Calculated properties

Calculations on NbNi2O5 [P2, No. 3] with r²SCAN+U yield a volume per atom of 10.8 A^3/atom. Calculations on hexagonal barium titanium sulfide [P6_3cm, No. 185] with r²SCANh yield a theoretical min. direct gap of 0.93 eV, a theoretical Eg (with SOC) of 0.93 eV, a ρ_calc of 3.97 g/cm^3 and a formation energy with respect to competing phases of -11 meV per atom. Experimentally, it has a band gap of 0.35 eV (quasi-1D hexagonal, polarised infrared transmission). With r2SCAN, we obtain for C2TaTi2 [R-3m, No. 166] a formation enthalpy of -0.81 eV atom⁻¹. With r2SCAN, we obtain for RuIr3O8 [Immm] a volume per atom of 10.6 A^3/atom. With r²SCAN+rVV10, we obtain for Hf2O3(TeO3) [P21/c] a total magnetic moment per atom of 0.00 μB/atom. With r²SCAN+rVV10, we obtain for Fr6STe2 [P-62m, No. 189] a ρ_calc of 6.11 g/cm^3 and a formation energy with respect to competing phases of 6 meV per atom. Calculations on Y2Zr2O2N2I3F [P-3m1] with HSE06 yield a theoretical min. direct gap of 2.74 eV and a theoretical Eg (with SOC) of 1.23 eV. Calculations on AlB2Fe2 MAB phase with PBEsol (remark: the magnetic order is undecided) yield a maximum atomic magnetic moment μ_max of 1.16 μ_B, a saturation magnetization of 0.62 T, an absolute spin polarisation at the Fermi level of 16 % and an energy gain of the FM state over the most stable alternative spin configuration of 0.0 meV per magnetic atom. In the lab, it shows an ordered moment of 1.3 μB (for Fe, at 8 K, by neutron diffraction, on a powder) and a saturation moment per atom of 0.5 μB (orthorhombic AlFe2B2 type, powder, SQUID magnetometry). Calculations on a (011) slab of Cr6Ge6HfTi5 [P2_1/m, No. 11] with r2SCAN yield an E_surf of 1.91 J m⁻². Calculations on BaK2Te2 [P-3m1, No. 164] (compare: mixture) with LDA yield a theoretical LDA band gap of 2.27 eV. Calculations on Y2Cu2O5 [Pnma] with r²SCAN+U yield a maximum atomic magnetic moment μ_max of 0.62 μ_B, a saturation magnetization of 0.00 T and an energy gain of the FM state over the most stable alternative spin configuration of -42 meV per magnetic atom. Calculations on AlCHf [P3, No. 143] with r2SCAN yield a volume per atom of 13.8 A^3/atom. Calculations on a (101) slab of Al2FeRh [P4/mmm, No. 123] with PBEsol yield an electron work function of 4.31 eV. Calculations on Cr4Cu8Ge7O24 [P2/m, No. 10] with r²SCAN+U yield a volume per atom of 10.4 A^3/atom. Calculations on WFeB [Pnma] (no spin) with r2SCAN yield a formation enthalpy of -0.19 eV atom⁻¹. With r²SCAN+rVV10, we obtain for YIF8 [P21] a volume per atom of 16.0 A^3/atom. Calculations on AuO4TlZn2 [R-3m, No. 166] with r2SCAN yield a bulk modulus of 133 GPa. With r2SCAN, we obtain for Ag5(HF2)2F8 [C2/m] a formation enthalpy of -1.38 eV atom⁻¹. With r2SCAN, we obtain for Ta11Au2C9 [R3m] a volume per atom of 12.5 A^3/atom. With r2SCAN, we obtain for AgCaTe2 [C2/m, No. 12] a ρ_calc of 5.29 g/cm^3, a formation energy with respect to competing phases of 96 meV per atom and a cohesion energy of 3.28 eV atom⁻¹. With r2SCAN, we obtain for Cu4O5W [Cm, No. 8] a formation enthalpy of -1.20 eV atom⁻¹. Calculations on a (311) slab of MgN4Nb2 [Fd-3m, No. 227] with r2SCAN yield an E_surf of 1.54 J m⁻². With r2SCAN, we obtain for Ca3O5Ru [Pbcm, No. 57] a volume per atom of 13.5 A^3/atom. With diffusion Monte Carlo on cohesion (with LDA's fixed nodes, against r²SCAN), we obtain for CaCl2 [P42/mnm] a DMC correction to the cohesive energy of 0.02 eV atom⁻¹.